[TM] MgAuB4 [P6/mmm], 1:1 superlattice: D(E) averaged from about 0.4 eV below to about 0.4 eV above EF = 0.278 states/eV per atom
[mBEEF] zinc-blende CdSe [F-43m]: atomic volume = 29 Å^3/atom; vs experiment: CdSe (P63mc): volume = 28.05 Å³/atom (diffraction)
[DFT (PBEsol)] Co3Cu [Imm2]: atomic volume = 11 Å^3/atom
[MACE-MPA-0 (machine-learned potential)] ReMoB2 [I-4m2], 1:1 superlattice: bulk modulus = 407 GPa
[hybrid DFT (HSE06)] Na2SrSeS [P3m1], 3 + 3 superlattice: calculated density = 3.102 g/cc, avg. NN distance rNN = 2.871 Å, lattice constant a = 4.524 Å, c = 22.16 Å, mean interatomic distance between selenium and its 7 nearest neighbouring atoms = 2.995 Å, mean interatomic distance between sulfur and its 7 nearest neighbouring atoms = 2.928 Å
[hybrid DFT (HSE06)] Mg4Ta2Pd3Pt3 [Pmma], 2:2 superlattice: D(E) averaged from about 0.4 eV below to about 0.4 eV above EF = 0.349 states/eV per atom
[DFT (r2SCAN)] TiRhCu [Cmcm]: D(E) averaged from about 0.4 eV below to about 0.4 eV above EF = 0.460 states/eV per atom
[LDA+U] NiPtO4 [P-3m1], 1:1 superlattice (remark: doubtful: the gap is so narrow that the bands may be inverted): me* = 0.88 m₀
[hybrid DFT (HSE06)] CoTeS [Pmn21]: calculated band gap = 0.0 eV
[r²SCAN+D3(BJ)] NbMoS4 [R-3m], 1:1 superlattice: atomic volume = 19 Å^3/atom
[CHGNet 0.3.0+D3(BJ) (machine-learned potential)] TiGeO4 [I41/a]: atomic volume = 10 Å^3/atom
[OFR2] Mg2Ag3In [P-3m1] (remark: doubtful: it includes the strain energy of another functional's geometry): ΔHf = -0.2 eV/atom